Computed values

r2SCAN meta-GGA predicts that Pb3TiZr2O9 (Cmmm) (at 6 GPa) (remark: doubtful) has a directionally averaged hole effective mass (harmonic mean) of 0.498 mₑ. DFT (PBE) predicts that ordered Hf0.5Zr0.5N (P4/mmm) (remark: without LO-TO splitting) has a highest optical phonon frequency at Γ of 513 cm^-1. r2SCAN meta-GGA predicts that Ag3 In1 (Cmmm) (remark: doubtful) has a mean carrier speed at the Fermi energy of 10.91 10⁵ m/s. rev-vdW-DF2 predicts that O9 Pb3 Sn2 Zr1 (P4mm) has a conduction-band effective mass of 0.36 mₑ. WC predicts that C2 Hf1 Si1 Ta2 (P-3m1) (at p = 10 GPa) has an electronic DOS in a window of about ±0.2 eV centered on the Fermi energy of 0.567 states/eV per atom. PET-OMat-S (machine-learned potential) gives tin carbide (SnC) (Pmma) a cell volume per atom of 18.7 Å^3/atom. PET-OMat-S+D3(BJ) (machine-learned potential) gives scandium niobate (ScNbO4) (P-4m2) a cell volume per atom of 10.7 Å^3/atom. DFT (PBE) predicts that Co3 Fe5 (Cmmm) (under biaxial strain of +1.5% in the (001) plane) has a largest Fe–ligand distance in the first coordination shell of 2.502 angstrom and an out-of-plane strain ε_⊥ for the (001) orientation of -1.051 %. DFT (PBE) predicts that Ni2Ge (Pnma) (-0.5% biaxial strain in the (100) plane) has a cell volume per atom of 12.0 Å^3/atom. Experimentally, unstrained BaS (Fm-3m) has a highest zone-centre phonon of 150 cm⁻¹ (infrared reflection TO mode). DFT (PBEsol) predicts that barium sulfide (BaS) (P63/mmc) (+2.4% strain along the [1-100] axis, no transverse cell relaxation) (remark: without LO-TO splitting) has a highest optical phonon frequency at Γ of 224 cm^-1. Experiment gives ZrN (Fm-3m) a volume of 11.99 Å³/atom (diffraction). SevenNet-0 (machine-learned potential) gives zirconium nitride (ZrN) (F-43m) a cell volume per atom of 15.5 Å^3/atom. WC gives ferroelectric lithium niobate (R3c) a directionally averaged hole effective mass (harmonic mean) of 1.847 mₑ. r2SCAN meta-GGA predicts that Au1 Pb2 Sc1 (Fm-3m) has a cell volume per atom of 24.0 Å^3/atom. r2SCAN meta-GGA gives Al1 Cl6 Cs2 Cu1 (Fm-3m) a formation energy of -1.75 eV per atom. r2SCAN meta-GGA predicts that Mg4WSiO8 (P3m1) has a mass density of 4.701 g/cc, a mean NN distance of 1.849 angstrom, a unit-cell parameter a of 5.955 angstrom, a lattice constant c of 5.027 angstrom and a mean distance d_avg of the 4 nearest atoms from the W site of 1.927 angstrom. Experimentally, VSn2 (Fddd) has a volume of 20.24 Å³/atom (diffraction). revTPSS predicts that VSn2 (P6222) (remark: doubtful) has a cell volume per atom of 19.1 Å^3/atom. DFT (PBEsol) gives As2 Ga3 P1 (P3m1) a transverse wave speed c_T in a polycrystalline solid of 3.057 km s⁻¹ and a θ_D from elastic constants of 361.5 K. Experiment gives unstrained BaSnO3 (cubic perovskite, Pm-3m) a smallest direct gap of 3.5 eV (approximate). GW (G0W0 from PBE) predicts that cubic perovskite barium stannate (under biaxial strain of +2.4% in the (110) plane) has a calculated E_g (direct) of 1.254 eV. DFT-LDA gives nickel oxide (NiO) (P4/nmm) an electronic DOS in a window of about ±0.4 eV centered on the Fermi energy of 0.857 states/eV per atom. DFT-LDA predicts that Cr2PAs (Pmn21) (+2% uniaxial strain along [010]) has a net magnetic moment μ of 0.41 μ_B/atom. DFT (PBEsol) predicts that Ge7 Si5 (Cm) has a formation energy of 0.02 eV per atom. r2SCAN meta-GGA gives Au2 Cu2 In1 Sb1 (I4mm) an electronic DOS in a window of about ±0.2 eV centered on the Fermi energy of 0.287 states/eV per atom. PET-OMat-S (machine-learned potential) predicts that Mn1 Sb2 W1 (P-3m1) has a frequency of the lowest Γ-point optical mode (negative values denote imaginary frequencies) of 129.9 cm^-1. r2SCAN meta-GGA gives Hf1 N5 Ti3 V1 (Cm) (under biaxial strain of +1% in the (100) plane) a largest Hf–ligand distance in the first coordination shell of 2.216 angstrom and an out-of-plane strain ε_⊥ for the (100) orientation of -0.665 %.